Computed values

We ran HSE06 on beta-silicon nitride [No. 176] ((0001)-plane biaxial strain: +0.8%) and found that its calculated band gap is 5.9 eV. In experiments on unstrained Si3N4 (amorphous), the band gap is 5.0 eV (298 K).
When Al4PAs3 [Amm2] is calculated with PBE, the calculated band gap is 1.3 eV.
We ran HSE06 on La2O2Te (lanthanum oxytelluride) [No. 139] and found that its calculated band gap is 2.9 eV.
When Ga2PAs [No. 216] is calculated with r²SCAN+D3(BJ), the calculated band gap is 1.5 eV. In experiments on Ga2PAs (alloy, F-43m), the band gap is 2.0 eV (300 K).